Simulation summary

Calculations on a free-standing 2D crystal of ordered SnSe₁.₂₅S₀.₇₅ in Cm, monoclinic (layer count 1) with HSE06@PBE yield a calculated Eg (direct) of 1.586 eV.
Calculations on a free-standing 2D crystal of TiZrHfSe₆ with DFT (PBE) (remark: doubtful) yield a work function Φ of 5.20 eV.
Calculations on Cd₆S₃TeSe₂ in P31m, trigonal with DFT (PBE) yield a me* of 0.08 m₀.
Calculations on L10 NiFe with SevenNet-0 (machine-learned potential) (remark: doubtful: the cell and its end members may not have kept one structure) yield a mixing energy relative to Ni and Fe in the Fm3̄m structure of -63.52 meV atom⁻¹.
Calculations on the (001) surface of AlTaO4 in C2/m (18.5 Å film) with DFT (PBEsol) yield an average nearest-neighbor distance of 1.867 angstrom, a separation of the film's two opposite outermost atomic planes of 16.93 angstrom and a separation of the closest pair of atoms of 1.794 angstrom.
Calculations on a (100)-oriented surface of ordered AlP₀.₅As₀.₅ in P4̄m2, tetragonal (9.9 Å thin film) with PBE+D3 yield an electron affinity of 4.59 eV.
Calculations on the (110) surface of PdNiAu2 in P4/mmm (8.3 Å film) with RPBE (remark: doubtful: it includes the strain energy of another functional's geometry) yield a surface energy σ of 1.24 J m⁻².
Calculations on a (112̄0)-oriented surface of CuPt-ordered In₀.₅Ga₀.₅As (4.2 Å thin film) with PBE+D3 (remark: doubtful: it includes the strain energy of another functional's geometry) yield a surface energy σ of 0.53 J m⁻².
With DFT (PBE), we obtain for CoMnVTi in P4mm, tetragonal a D(E) averaged from about 0.2 eV below to about 0.2 eV above EF of 0.864 states/eV per atom, a degree of spin polarisation around EF of 52.99 %, a maximum atom-resolved spin moment of 0.872 Bohr magnetons, a modulus of rigidity (Hill average) of 80.58 GPa, a VRH Young's modulus of 212.7 GPa and an elastic stiffness c11 of 344.3 GPa.
Calculations on the neutral O interstitial (Oᵢ) in epsilon-triiron nitride (cell size N_atoms = 24) with DFT (PBE) yield a D(E) averaged from about 0.4 eV below to about 0.4 eV above EF of 0.888 states/eV per atom, a degree of spin polarisation around EF of -35.96 %, a total spin moment per cell of 36.63 Bohr magnetons and a maximum atom-resolved spin moment of 2.315 Bohr magnetons.
Calculations on a (110)-oriented surface of NaCl-type cesium iodide (8.1 Å thin film) with PBE+D3(BJ) yield a calculated Eg (direct) of 3.300 eV. Experiment gives bulk CsI (Pm-3m) a band gap of 6.2 eV.
With DFT (PBE), we obtain for a (101̄0)-oriented surface of AlNbHfC in P3̄m1, trigonal (13.9 Å thin film) a surface energy σ of 2.59 J m⁻².